Calculated properties

monoclinic Se4 Si1 Sn1 (space group C2), -3% equibiaxial strain in (010) | GLLB-SC | theoretical smallest direct gap 1.874 eV
wurtzite AlAs (space group P6_3mc) | DFT-HSE06 | theoretical smallest direct gap 2.627 eV [experimental value: AlAs (zincblende, F-43m): smallest direct gap 3.02 eV (300 K, earlier measurement quoted from literature)]
hexagonal Al1 O6 Sc1 Y2 (space group P-6m2), at a pressure of 9 GPa | PBEsol0 | theoretical smallest direct gap 5.633 eV
tetragonal Ca3 H2 I4 (space group I4/mmm), at a pressure of 3 GPa | DFT-PBEsol | theoretical smallest direct gap 2.085 eV